{"compound": "monoclinic C2H8AuBrN4S2", "space_group": "C2/c, monoclinic", "method": "r2SCAN+rVV10", "V/N [A^3/atom]": 12.3, "lab value": "volume = 12.94 Å³/atom (diffraction)"}
{"compound": "Rb8Ru3O8", "space_group": "C2/m", "method": "r2SCAN+rVV10", "V/N [A^3/atom]": 23.5}
{"compound": "monoclinic Ti7In5", "space_group": "C2/m, monoclinic", "method": "r²SCAN", "V/N [A^3/atom]": 19.2}
{"compound": "tetragonal Li4Au2CdGe", "space_group": "P-4m2, tetragonal", "method": "r²SCAN", "V/N [A^3/atom]": 15.8}
{"compound": "NaAlPo2", "space_group": "I4/mcm", "method": "r2SCAN+rVV10", "V/N [A^3/atom]": 30.9}
{"compound": "K2Pd2USe4", "space_group": "C2/m", "method": "r2SCAN+rVV10", "V/N [A^3/atom]": 24.7}
{"compound": "orthorhombic Ca6MgGa2", "space_group": "Immm, orthorhombic", "method": "r²SCAN", "V/N [A^3/atom]": 32.8}
{"compound": "orthorhombic CsScF4", "space_group": "Cmcm, orthorhombic", "method": "r²SCAN", "V/N [A^3/atom]": 19.4}
{"compound": "nitronium nitrate (N2O5)", "space_group": "P63/mmc", "method": "r2SCAN+rVV10", "V/N [A^3/atom]": 11.3, "lab value": "volume = 11.89 Å³/atom (diffraction)"}
{"compound": "trigonal La3ZnGa2", "space_group": "P-3m1, trigonal", "method": "r²SCAN", "V/N [A^3/atom]": 26.8}
{"compound": "orthorhombic Ba3Mg4Pd4", "space_group": "Immm, orthorhombic", "method": "r²SCAN", "V/N [A^3/atom]": 25.4}
{"compound": "rhombohedral Nb3Mn2Co7", "space_group": "R-3m, rhombohedral", "method": "r²SCAN", "V/N [A^3/atom]": 13.0}
{"compound": "monoclinic Cs2Mg3SnAs4", "space_group": "Cm, monoclinic", "method": "r2SCAN+rVV10", "V/N [A^3/atom]": 29.8}
{"compound": "monoclinic Li4Cr3Nb2V3O16", "space_group": "Cm, monoclinic", "method": "r2SCAN+U", "V/N [A^3/atom]": 10.2}
{"compound": "tetragonal TaVSn", "space_group": "I4mm, tetragonal", "method": "r²SCAN", "V/N [A^3/atom]": 17.4}
{"compound": "CaNiAu", "space_group": "Imma", "method": "r²SCAN", "V/N [A^3/atom]": 17.9}